DFT results

Crystal  Symmetry  Case  experimental value  Functional  Result
ordered Si2.5Ge0.5N4  Pm, no. 6  (001) in-plane biaxial strain of -0.75%  -  PBE  average volume per atom 10.8 Å³ per atom
Mn2GaAl2  P4/m, no. 83  -  -  PBE  average volume per atom 13.7 Å³ per atom
ZrPbS  P4/nmm, no. 129  under biaxial strain of -4.5% in the (001) plane, other dimensions fixed  -  PBEsol  DOS at the Fermi level 0.396 states/eV per atom; E(ε) − E(0) 78.59 meV per atom; average of the two in-plane principal stresses (tension taken as positive) -14.83 GPa
L12 YPd3  -  -  volume = 16.89 Å³/atom (diffraction)  PET-OMat-S (machine-learned potential)  average volume per atom 17.6 Å³ per atom
GeSi3  P3m1  -  -  LDA  average volume per atom 20.0 Å³ per atom
villiaumite (sodium fluoride)  -  -  band gap = 11.6 eV (NaCl structure)  PBEsol0  calculated band gap 9.32 eV
RuCoNiSi6  P3m1, no. 156  (0001) in-plane biaxial strain of +2%  -  PBE  near-Fermi-level density of states (DOS, window half-width ≈ 0.2 eV) 0.373 states/eV per atom
Rb2Se3  Cmc2_1, no. 36  under uniaxial strain of -0.75% in the [010] direction  -  PBEsol  electron band mass 0.50 mₑ
Zn2NCl  P3m1, no. 156  -  -  r2SCAN+D4  average volume per atom 16.3 Å³ per atom
Mg2ZnO3  P-3m1  -  -  PBEsol+D3(BJ)  static dielectric constant κ 13.2
PbSnSTe  P4/mmm, no. 123  1.5 GPa  -  PBEsol  calculated band gap 0.00 eV
VHfS2Se2  -  sheet  -  PBE  electron work function 5.61 eV